Zr$_3$O$_4$TeS [P4/nmm, #129] by r²SCAN+rVV10 => V/N 14.8 Å³ per atom
N1 Pb1 Sc3 [Pm-3m] by DFT (PBE) => computed band gap 0.00 eV
AgFe$_3$CrSe$_5$ [Cm, #8] by r2SCAN meta-GGA => ρ 5.46 g cm⁻³, decomposition energy (negative if stable) 98 meV per atom, cohesive energy of the solid 3.68 eV per atom
CaOsB [P6$_3$/mmc, #194] by r2SCAN meta-GGA => net magnetic moment μ 0.00 Bohr magnetons per atom
TiVPdSb3 [R3c] by r2SCAN meta-GGA => net magnetic moment μ 0.39 Bohr magnetons per atom
Li4NbS2Cl3 [R-3m] by r²SCAN+rVV10 => V/N 15.8 Å³ per atom
huntite-type ErFe3(BO3)4 [R32] by DFT (PBE) (remark: 4f moments left out) => largest local moment 3.79 μB, saturation magnetisation μ_0M_s 0.00 T, energetic preference for ferromagnetism over the lowest-lying alternative ordering -87 meV per magnetic atom
NiPd2O4 [C2/m] by PBE+U => largest local moment 1.63 μB, saturation magnetisation μ_0M_s 0.03 T, spin polarization ratio at the Fermi energy (absolute value) 30 %
NiBO$_3$ [R-3, #148] by r²SCAN+U => ρ 4.67 g cm⁻³, decomposition energy (negative if stable) 66 meV per atom
CsHo$_2$CuSe$_4$ [Cmcm, #63] by DFT (PBE) => V/N 27.4 Å³ per atom
KNaV$_2$O$_6$ [C2, #5] by r²SCAN+U => formation enthalpy -2.39 eV per atom
IrZn$_6$ [Cmmm, #65] by r2SCAN meta-GGA => net magnetic moment μ 0.00 Bohr magnetons per atom
NaU$_2$O$_6$ [R3, #146] by r²SCAN+U => formation enthalpy -3.12 eV per atom
VOF$_2$ [P4/nmm, #129] by r²SCAN+rVV10 => ρ 3.19 g cm⁻³, decomposition energy (negative if stable) 44 meV per atom, cohesive energy of the solid 5.38 eV per atom; vs lab value: VOF2 (phase not stated): density 3.396 g/cm³ (293 K, pycnometry)
CoPd$_2$Te$_2$ [R-3m, #166] by r2SCAN meta-GGA => formation enthalpy -0.15 eV per atom
Ba$_5$PdTl$_2$ [Fmmm, #69] by r2SCAN meta-GGA => formation enthalpy -0.44 eV per atom
layered LiNbO$_2$ by DFT (PBE) => V/N 9.7 Å³ per atom; vs lab value: volume 9.66 Å³/atom (diffraction)
SrCuO$_2$ [P4$_2$/mmc, #131] by r²SCAN+rVV10 => computed band gap 0.08 eV; vs lab value: SrCuO2 (Cmcm): optical gap 1.42 eV (roughly, for light polarised along the Cu–O chains, at 300 K, by optical absorption and photoreflectance, on a single crystal)
CsK$_2$Au$_3$Sb$_2$ [R-3m, #166] by r2SCAN meta-GGA => net magnetic moment μ 0.00 Bohr magnetons per atom
HgZn$_2$Cl$_6$ [P1, #1] by r²SCAN+rVV10 => ρ 3.81 g cm⁻³, decomposition energy (negative if stable) 33 meV per atom, cohesive energy of the solid 2.53 eV per atom
Nb7O11 [P-4m2] by r2SCAN meta-GGA => net magnetic moment μ 0.00 Bohr magnetons per atom
InCl [Pnma, #62] by DFT (PBE) => net magnetic moment μ 0.00 Bohr magnetons per atom
MgCl$_2$·H$_2$O [Pnma, #62] by r²SCAN+rVV10 => formation enthalpy -1.70 eV per atom; vs lab value: formation enthalpy -966.16 kJ/mol for MgCl2(H2O)1 (298 K)
Mn$_2$(OH)$_3$I [P2$_1$/m, #11] by r²SCAN+rVV10 => largest local moment 4.19 μB, saturation magnetisation μ_0M_s 0.00 T, energetic preference for ferromagnetism over the lowest-lying alternative ordering -23 meV per magnetic atom
RbCu$_2$Br$_3$ [Cmcm, #63] by r2SCAN meta-GGA => ρ 4.39 g cm⁻³, cohesive energy of the solid 3.00 eV per atom
Li$_3$AsSe$_4$ [Pmn2$_1$, #31] by r2SCAN meta-GGA => ρ 3.55 g cm⁻³, decomposition energy (negative if stable) 15 meV per atom, cohesive energy of the solid 3.05 eV per atom
Ba2 Ir1 O6 Zn1 [Fm-3m] by r2SCAN meta-GGA => formation enthalpy -2.00 eV per atom
Li$_3$NiCr$_2$O$_6$ [P-1, #2] by r²SCAN+U => net magnetic moment μ 0.00 Bohr magnetons per atom
CaSc2F8 [C222] by HSE06 hybrid DFT => computed smallest valence-to-conduction band separation at the same k-point 8.86 eV, ρ 2.15 g cm⁻³, decomposition energy (negative if stable) 79 meV per atom
Ni$_2$Be$_3$Al [P6/mmm, #191] by r2SCAN meta-GGA => V/N 10.1 Å³ per atom
LuSc$_2$Pt$_4$In [P4/mmm, #123] by r2SCAN meta-GGA => rigidity modulus 37 GPa, Young's modulus E 101 GPa
Ba2 Cr1 O6 Ru1 [P6_3mc], transition: Curie by r²SCAN disordered spins, mean field => mean-field Curie temperature from disordered local moments 1203 K